Within DFT (r2SCAN), antifluorite Li2O (+1.5% shear strain between [001] and [110]) is found to have a calculated Eg (direct) of 6.112 eV.
In the lab, BN (hexagonal (h-BN), P63/mmc) shows a smallest direct gap of 6.45 eV (film, doped, 300 K, photocurrent excitation spectroscopy). c-BN (+2.4% uniaxial strain along [001]) was studied in DFT (PBE), where its calculated Eg (direct) equals 8.553 eV.
trigonal In2AlN3 (indium aluminum nitride) (space group P3m1) was studied in AM05, where its calculated Eg (direct) equals 0.375 eV.
Measurements on unstrained ZnS (sphalerite, F-43m) find a band gap of 3.7 eV (0 K). zinc-blende ZnS (space group F-43m) (+0.75% uniaxial strain along [111]) was studied in GW (G0W0@PBE), where its calculated Eg (direct) equals 3.346 eV.
Within GW (G0W0@PBEsol), tetragonal GeSiC2 (space group P-4m2) (+2% biaxial strain in the (100) plane) is found to have a calculated Eg (direct) of 2.436 eV.
cubic Li2S (at 15 GPa) was studied in GW (G0W0@PBE), where its calculated Eg (direct) equals 6.856 eV.
antifluorite Na2S (space group Fm-3m) (+1% biaxial strain in the (001) plane) was studied in GW (G0W0@PBEsol), where its calculated Eg (direct) equals 4.152 eV.
Within GW (G0W0@PBE), trigonal ScGaN2 (scandium gallium nitride) (space group P3m1) is found to have a calculated Eg (direct) of 3.204 eV.
When ZnO (F-43m) is measured, the band gap is 3.27 eV (zinc blende). cubic ZnO (zinc oxide) (space group F-43m) was studied in PBE0, where its calculated Eg (direct) equals 3.084 eV.
In experiments on unstrained InP (cubic (-43m), F-43m), the band gap is 1.35 eV. Within HSE06@PBE, zinc-blende InP (space group F-43m) (-0.75% biaxial strain in the (111) plane) is found to have a calculated Eg (direct) of 1.357 eV.
In the lab, CdTe (F-43m) shows a band gap of 1.45 eV (bulk). zinc-blende CdTe (space group F-43m) was studied in PBEsol+D3, where its calculated Eg (direct) equals 0.863 eV.
When AlAs (zincblende, F-43m) is measured, the smallest direct gap is 3.03 eV (300 K, excitonic gap, photoluminescence). Within r2SCANh, wurtzite AlAs (space group P63mc) is found to have a calculated Eg (direct) of 2.765 eV.
When BAs (F-43m) is measured, the smallest direct gap is 4.12 eV (zinc blende, 300 K, spectroscopic ellipsometry). cubic BAs (space group F-43m) was studied in GW (G0W0@PBE), where its calculated Eg (direct) equals 4.109 eV.
ScAlN2 (space group P4/nmm) was studied in HSE03, where its calculated Eg (direct) equals 1.068 eV.
Be2C (space group Fm-3m) (at 10 GPa) was studied in hybrid DFT (HSE06), where its calculated Eg (direct) equals 5.260 eV.
tetragonal Al2AsSb (space group P-4m2) (-1% biaxial strain in the (001) plane) was studied in GW (G0W0@PBE), where its calculated Eg (direct) equals 1.402 eV.
Within hybrid DFT (HSE06), rhombohedral AlBP2 (space group R3m) (+2% uniaxial strain along [11-20], other dimensions held) is found to have a calculated Eg (direct) of 2.152 eV.
rhombohedral NaNCSe (space group R3m) was studied in optB86b-vdW, where its calculated Eg (direct) equals 3.196 eV.
As measured, ZnTe (P63mc) has a band gap of 2.3 eV (nanostructure, micro-photoluminescence of single nanowires at room temperature). hexagonal ZnTe (space group P6_3mc) was studied in DFT (PBEsol), where its calculated Eg (direct) equals 1.266 eV.
Within GW (G0W0@PBE), B1 CaTe (+2% biaxial strain in the (001) plane, other dimensions held) is found to have a calculated Eg (direct) of 4.011 eV.
As measured, PbS (Fm-3m) has a smallest direct gap of 0.41 eV (rocksalt, 300 K, direct). Within GW (G0W0@PBE), rock-salt PbS is found to have a calculated Eg (direct) of 0.620 eV.
Within GLLB-SC, rhombohedral BeZnS2 (beryllium zinc sulfide) (space group R3m) (+1.5% uniaxial strain along [0001]) is found to have a calculated Eg (direct) of 4.963 eV.
Within WC, rhombohedral Al4C3 (+1% biaxial strain in the (0001) plane) is found to have a calculated Eg (direct) of 1.950 eV.
layered alpha-LiAlO2 (+0.8% biaxial strain in the (11-20) plane) was studied in DFT (r2SCAN), where its calculated Eg (direct) equals 7.456 eV.
CsO3Cl (space group R3m) was studied in hybrid DFT (HSE06), where its calculated Eg (direct) equals 7.002 eV.
As measured, unstrained SnO2 (P42/mnm) has a band gap of 3.6 eV (bulk). rutile SnO2 (space group P4_2/mnm) (-1% biaxial strain in the (001) plane) was studied in GW (G0W0@PBE), where its calculated Eg (direct) equals 2.446 eV.
Within DFT (r2SCAN), inverse perovskite K3AuO (at 3 GPa) is found to have a calculated Eg (direct) of 0.666 eV.
Within DFT-LDA, tetragonal PbTiO3 (lead titanium oxide) (space group P4mm) (at 8 GPa) is found to have a calculated Eg (direct) of 1.623 eV.
Within DFT-LDA, trigonal CaZn2P2 (calcium zinc phosphide) (space group P-3m1) is found to have a calculated Eg (direct) of 0.979 eV.
Experiment gives Ga3P2Sb (alloy, F-43m) a band gap of 1.7 eV (film, spectroscopic ellipsometry). tetragonal Ga3P2Sb (space group I-4m2) (on the lattice of Ga3P2As) was studied in HSE06@PBE, where its calculated Eg (direct) equals 1.279 eV.
Experiment gives LiGaTe2 (I-42d) a band gap of 2.31 eV (chalcopyrite). chalcopyrite LiGaTe2 (space group I-42d) was studied in PBE0, where its calculated Eg (direct) equals 3.241 eV.
tetragonal LiBSiO4 (space group I-4) (-0.8% biaxial strain in the (001) plane) was studied in HSE06@PBE, where its calculated Eg (direct) equals 9.057 eV.